Computed values

Boltzmann equation in r2SCAN run on β-YF₃ finished: ratio of coherence conductivity κc to total lattice thermal conductivity κL at room temperature (BTE with the r2SCAN functional) = 12.41 %, r2SCAN anisotropy ratio (max/min) of the lattice thermal conductivity κL at room temperature = 1.57, lattice thermal conductivity along the least conductive direction at room temperature (r2SCAN) = 3.18 W/m·K, mean fractional phonon linewidth ⟨Γ/ω⟩ at room temperature from r²SCAN = 2.5 %, direction-averaged lattice contribution to the thermal conductivity at room temperature from Boltzmann transport theory at the r2SCAN level = 4.38 W/m·K
Boltzmann equation in r2SCAN run on H-LaBO₃ finished: ratio of coherence conductivity κc to total lattice thermal conductivity κL at room temperature (BTE with the r2SCAN functional) = 15.00 %, κL,max/κL,min at room temperature (r2SCAN, BTE) = 1.84, lowest directional κL at room temperature (r2SCAN, phonon BTE) = 1.74 W/m·K, r2SCAN BTE mode-averaged phonon linewidth normalized by frequency at room temperature = 5.70 %, isotropic average of the lattice thermal conductivity at room temperature at the r2SCAN level = 2.49 W/m·K
Boltzmann equation in r2SCAN run on chalcopyrite CuGaS2 [I-42d] finished: ratio of coherence conductivity κc to total lattice thermal conductivity κL at room temperature (BTE with the r2SCAN functional) = 1.52 %, κL,max/κL,min at room temperature (r2SCAN, BTE) = 1.12, lattice thermal conductivity along the least conductive direction at room temperature (r2SCAN) = 10.7 W/m·K, r2SCAN BTE mode-averaged phonon linewidth normalized by frequency at room temperature = 2.77 %, direction-averaged lattice contribution to the thermal conductivity at room temperature from Boltzmann transport theory at the r2SCAN level = 11.07 W/m·K [measured: thermal conductivity 9.3 W/(m K) (295 K)]
Boltzmann equation in r2SCAN run on SrZrP₂ [R3̄m] finished: ratio of coherence conductivity κc to total lattice thermal conductivity κL at room temperature (BTE with the r2SCAN functional) = 1.00 %, r2SCAN BTE mode-averaged phonon linewidth normalized by frequency at room temperature = 0.90 %
Boltzmann equation in r2SCAN run on CuZn₂AlS₄ [I4̄2m] finished: ratio of coherence conductivity κc to total lattice thermal conductivity κL at room temperature (BTE with the r2SCAN functional) = 1.31 %, r2SCAN anisotropy ratio (max/min) of the lattice thermal conductivity κL at room temperature = 1.01, lattice thermal conductivity along the least conductive direction at room temperature (r2SCAN) = 12.13 W/m·K, mean fractional phonon linewidth ⟨Γ/ω⟩ at room temperature from r²SCAN = 2.4 %, direction-averaged lattice contribution to the thermal conductivity at room temperature from Boltzmann transport theory at the r2SCAN level = 12.18 W/m·K
Boltzmann equation in r2SCAN+rVV10 run on ZnAlAsSe [R3m] finished: ratio of coherence conductivity κc to total lattice thermal conductivity κL at room temperature (BTE with the r2SCAN functional) = 0.31 %, κL,max/κL,min at room temperature (r2SCAN, BTE) = 1.21, lowest directional κL at room temperature (r2SCAN, phonon BTE) = 16.88 W/m·K, r2SCAN BTE mode-averaged phonon linewidth normalized by frequency at room temperature = 0.64 %, average lattice thermal conductivity at room temperature (r2SCAN+rVV10) = 19.2 W/m·K
Boltzmann equation in r2SCAN run on chalcopyrite CuGaTe2 [I-42d] finished: ratio of coherence conductivity κc to total lattice thermal conductivity κL at room temperature (BTE with the r2SCAN functional) = 1.25 %, r2SCAN anisotropy ratio (max/min) of the lattice thermal conductivity κL at room temperature = 1, lattice thermal conductivity along the least conductive direction at room temperature (r2SCAN) = 11.74 W/m·K, mean fractional phonon linewidth ⟨Γ/ω⟩ at room temperature from r²SCAN = 1.0 %, direction-averaged lattice contribution to the thermal conductivity at room temperature from Boltzmann transport theory at the r2SCAN level = 11.75 W/m·K [measured: thermal conductivity 0.064 W/(cm K) (chalcopyrite)]
Boltzmann equation in r2SCAN run on SrCaSi [Pnma] finished: ratio of coherence conductivity κc to total lattice thermal conductivity κL at room temperature (BTE with the r2SCAN functional) = 6.00 %, r2SCAN anisotropy ratio (max/min) of the lattice thermal conductivity κL at room temperature = 1.1, lattice thermal conductivity along the least conductive direction at room temperature (r2SCAN) = 2.35 W/m·K, mean fractional phonon linewidth ⟨Γ/ω⟩ at room temperature from r²SCAN = 1.7 %, direction-averaged lattice contribution to the thermal conductivity at room temperature from Boltzmann transport theory at the r2SCAN level = 2.48 W/m·K